First-principles data

compound	space group	method	volume [Å³ per atom]	experiment
BiSCl	No. 11	optB86b-vdW	28.3	BiSCl (Pnma): volume 25.33 Å³/atom (diffraction)
PbI₂	No. 164	r²SCAN+rVV10	42.5	PbI2 (R-3m): volume 41.84 Å³/atom (diffraction)
NaCuF4	P4/mbm	r²SCAN	12.2	-
GaIn₂S₃	No. 8	HSE	27.7	-
MnCoCa₂O₆	No. 148	r²SCANh	10.1	-
Ga₂MgAs₂Se₂S₂	No. 164	optB86b-vdW	23.3	-
ReBe2B	P-3m1	GGA-PBEsol	9.5	-
LiNbO2F2	C2	r²SCAN+rVV10	11.9	-
ScMg₄PS₄	No. 65	HSE	17.9	-
FeCo₂LiO₄	No. 121	r²SCAN+U	11.4	-
Pt₃Ni₂La	No. 191	r²SCAN	16.8	-
RuLaGeSi	No. 63	r²SCAN	19.8	-
CsCuICl2	I4/mcm	r²SCAN+rVV10	30.3	-
L12 AuPd₃	No. 221	r²SCAN	15.6	-
Sn₂SiF₈	No. 5	rev-vdW-DF2	14.2	-
Te₂Se	No. 160	HSE06+D3	28.6	-